Calculated properties

SCAN predicts that a neutral Ge vacancy (site 3 of 3) in GeSi3 (Pm) (24-atom cell, Ge-rich) (remark: doubtful: it includes the strain energy of another functional's geometry) has a formation energy of 3.43 eV. DFT (PBEsol) gives the (110) face of CdTe (9.1 Å film) an E_surf of 0.27 J/m2. HSE06 hybrid DFT gives the (100) face of K2NiF4-type CdRb2Cl4 (13.0 Å film) a computed band gap of 4.52 eV. DFT-LDA predicts that N substituting for S in MnS (R-3m) (1 in 14) has a computed widest band gap in the vicinity of the Fermi level of 0.619 eV and a computed energy separation between the highest filled and lowest empty states of 0.000 eV. DFT (PBE) predicts that bcc In has an atomic volume of 27.8 Å^3/atom. When In (I4/mmm) is measured, the volume is 26.02 Å³/atom (diffraction). DFT (PBEsol) gives a (0001)-oriented slab of Co (about 8 Å thick, with Fe for the outermost Co) an E_vac − E_F of 5.11 eV. RPBE gives neutral antisite aluminum on the nickel sublattice (14-fold site) in Al6Ni3Co2Ir (I4/mmm) (24-atom cell) (remark: doubtful) a cell spin magnetic moment of 2.24 μB and a highest spin moment of any atom of 0.495 μB. MACE-MPA-0 (machine-learned potential) predicts that a sheet of In6Te3SeS2 has a ΔE_mix vs. isostructural 2D In2TeSe and 2D In2TeS of 1.842 meV atom⁻¹. r2SCAN meta-GGA predicts that a neutral B interstitial in IrO2 (P42/mnm) (24-atom cell) has a N(E) within ~0.4 eV of E_F of 0.391 states/eV per atom. DFT (PBEsol) gives the (001) surface of monoclinic GaAlO3 (C2/m) (22.2 Å film) an avg. NN distance r_NN of 1.799 Å, an extent of the slab's atomic coordinates along the surface normal of 21.23 Å and a shortest interatomic distance of 1.739 Å. revPBE predicts that a (110)-oriented slab of PbYPS (about 12 Å thick (on the ordered crystal's own axes), with In for the outermost Y) has an E_vac − E_F of 4.33 eV. DFT (PBEsol) predicts that Sn2SiGe3N8 (Pm) has an electron band mass of 0.24 m_e.